Calculated properties

PW91 gives Li3 Zn1 in Fm-3m a density of electronic states g(E) within roughly 0.2 eV on either side of the Fermi level of 0.464 states/eV per atom, a ⟨v_F⟩ of 7.350 10⁵ m/s, a VRH shear modulus G of 9.08 GPa, a Young's modulus (Voigt–Reuss–Hill average) of 24.21 GPa, a C11 of 27.10 GPa and a C12 of 22.86 GPa. PET-MAD-S 1.6+D3(BJ) (machine-learned potential) predicts that I3 In1 in P2_1/c (+3% biaxial strain parallel to (001)) has a volume of 44.2 Å³ per atom. LDA predicts that berlinite AlPO4 in P3_121 (-2% biaxial strain parallel to (0001)) has an electron band mass of 0.51 m_0. PET-OMat-S (machine-learned potential) predicts that Al9 Cd1 Fe1 Mo1 in P-6m2 has a VRH shear modulus G of 17.05 GPa, a Young's modulus (Voigt–Reuss–Hill average) of 46.58 GPa, a C11 of 135.2 GPa, a C12 of 80.93 GPa, a C13 of 55.74 GPa and a C33 of 42.81 GPa. WC predicts that Ba1 K2 S2 in P-3m1 ([11-20] axis strained uniaxially by +0.5%) (remark: doubtful) has a hole effective mass (harmonic mean over directions) of 2.496 m_0. PBEsol+D3(BJ) predicts that monoclinic Na2CO3 (-0.75% biaxial strain parallel to (001)) (remark: doubtful) has a hole effective mass (harmonic mean over directions) of 2.750 m_0. LAK gives O5 V1 W1 in I4mm (remark: doubtful: it includes the strain energy of another functional's geometry) an E_f of -2.30 eV atom⁻¹. MACE-MPA-0 (machine-learned potential) predicts that ordered Ge0.1Si0.9 in R3m has a K_0 of 84 GPa. PET-MAD-S 1.6+D3(BJ) (machine-learned potential) predicts that ordered Zr0.5Ti0.5O2 in Cmmm ([001] axis strained uniaxially by +0.75%) has a volume of 11.6 Å³ per atom. PBE predicts that ordered CdSe0.25Te0.75 in P3m1 (-2% biaxial strain parallel to (0001)) has an energy relative to the unstrained structure of 6.477 meV/atom and an average in-plane stress (tensile positive) of -1.402 GPa. MACE-MPA-0 (machine-learned potential) gives Al3 La2 O9 Y1 in Cmmm (+1.6% biaxial strain parallel to (001)) a volume of 11.0 Å³ per atom. HSE06 gives NiO in R-3m a calculated VBM–CBM gap of 4.65 eV. In experiments on it, the band gap is 4.0 eV (powder, O K-edge x-ray emission and absorption). rSCAN predicts that L12 TiCo3 in Pm-3m (remark: doubtful) has a calculated VBM–CBM gap of 0.00 eV. MACE-MPA-0 (machine-learned potential) predicts that La2ScNbO7 in Ama2 has an E_f of -3.41 eV atom⁻¹. PBEsol gives O8 Si1 Zr3 in P-43m ([110] axis strained uniaxially by +2.4%) a volume of 10.6 Å³ per atom. PBE gives Ge1 Mn1 Ni1 Ru1 in F-43m (at the lattice parameters of MnCoNiGe) a calculated VBM–CBM gap of 0.00 eV. PBEsol gives hexagonal Gd2O3 in P-3m1 (-1.5% uniaxial strain along [1-100]) a volume of 13.8 Å³ per atom. Experimentally, unstrained Gd2O3 (Ia-3) has a volume of 15.80 Å³/atom (293 K, diffraction). LDA predicts that a sheet of Al2TeSe (+2% biaxial strain in its plane) has a calculated VBM–CBM gap of 1.72 eV. r2SCAN predicts that Bi1 Hf2 K1 O6 in C2/m has a hole effective mass (harmonic mean over directions) of 0.727 m_0. PBE+D3(BJ) predicts that Re1 Se4 W1 in Cm (+0.8% biaxial strain parallel to (100)) has a volume of 19.9 Å³ per atom. LDA gives a sheet of SnO a calculated direct band gap of 3.142 eV. PET-OMAD-S (machine-learned potential) gives Cd1 In1 Sn2 in Fm-3m a lowest optical phonon frequency at Γ (imaginary shown as negative) of 61.34 cm⁻¹. HSE06@PBE predicts that K2H2OS in Pm has a calculated VBM–CBM gap of 4.62 eV. r2SCAN predicts that CdSnSTe in P4/mmm (on the lattice of PbSnSTe) has a mean NN distance of 3.093 angstrom and an average distance from the Cd site to its 6 nearest neighbors of 3.103 angstrom.